DFT results

Q: What does PBE give for Na2Se (I4/mmm, no. 139)?
A: The cell volume per atom is 26.7 A^3/atom.
In the lab, Na2Se (Fm-3m) shows a volume of 26.31 Å³/atom (diffraction).

Task: estimate the LDA result for Ta2W2Se7Te (Cm).
Answer: cell volume per atom 20.6 A^3/atom

Q: What does PBE give for C40 TaSi2?
A: The cell volume per atom is 14.7 A^3/atom.
Experimentally, it has a volume of 14.47 Å³/atom (diffraction).

Q: What does PBEsol give for GaSe (I4/mcm, no. 140)?
A: The cell volume per atom is 22.2 A^3/atom.
In experiments on GaSe (P63/mmc), the volume is 24.24 Å³/atom (diffraction).